Simulation summary

- CoPt$_{3}$ intermetallic (P$\bar{6}$m2), double counting: fixed, bands: pbesol, kelvin: 600: PBEsol+DMFT at 600 K with a fixed double counting relative DMFT spectral weight of the magnetic ions at the poorer gap edge (taken as 0 for no gap or a gap set by a wide band) 0.00 %, DMFT lasting moment m averaged over the Co sites 1.67 μB
- CaCd7Al4As4S8 (R3m): r2SCAN+rVV10 G-modulus 20.4 GPa, Young's modulus 55.3 GPa
- palladium niobium oxide PdNbO$_{4}$ (I4$_{1}$md): r2SCAN meta-GGA ΔH$_{f}$ -1.8 eV per atom
- barium hafnium tungsten oxide BaHfWO$_{6}$ (P$\bar{1}$): r2SCAN meta-GGA V/N 16 Å³ per atom
- zirconium niobium molybdenum nitride ZrNbMoN$_{2}$ (P4/nmm): r2SCAN meta-GGA volumetric mass density 8.31 g/cm^3, E$_{coh}$ per atom 6.74 eV per atom, N(E$_{F}$) 0.377 per eV per atom
- magnesium rhenium nitride MgReN$_{3}$ (P2$_{1}$): r2SCAN meta-GGA bulk modulus K 64 GPa
- strontium boride Sr$_{2}$B (P2/m): r2SCAN meta-GGA volumetric mass density 2.73 g/cm^3, E$_{coh}$ per atom 3.42 eV per atom, N(E$_{F}$) 0.35 per eV per atom
- potassium magnesium niobium telluride K$_{2}$MgNbTe$_{4}$ (I$\bar{4}$2m): r2SCAN meta-GGA V/N 35 Å³ per atom
- Mg$_{4}$Cu$_{3}$Zn$_{11}$ intermetallic (P$\bar{1}$): r2SCAN meta-GGA ΔH$_{f}$ -0.2 eV per atom
- barium gold gallium sulfide BaAu$_{3}$GaS$_{4}$ (P2$_{1}$2$_{1}$2$_{1}$): r2SCAN meta-GGA net magnetization 0.0 Bohr magnetons per atom
- tin carbide Sn$_{4}$C (Pmma): r2SCAN meta-GGA V/N 26 Å³ per atom
- KNa$_{2}$AcBi$_{2}$Se$_{6}$ (C2/m): r2SCAN+rVV10 G-modulus 21 GPa, Young's modulus 53 GPa
- SbOF (P21/m): r2SCAN+rVV10 net magnetization 0.0 Bohr magnetons per atom
- Be$_{6}$SiC$_{4}$ (P$\bar{4}$m2): r2SCAN meta-GGA bulk modulus K 209 GPa
- cadmium iron osmium oxide Cd$_{2}$FeOsO$_{6}$ (P2$_{1}$/c): r2SCAN+U V/N 11 Å³ per atom
- CoF2 (P-31m): r2SCAN+U+rVV10 V/N 11 Å³ per atom; vs measured: CoF2 (P42/mnm): volume = 11.68 Å³/atom (diffraction)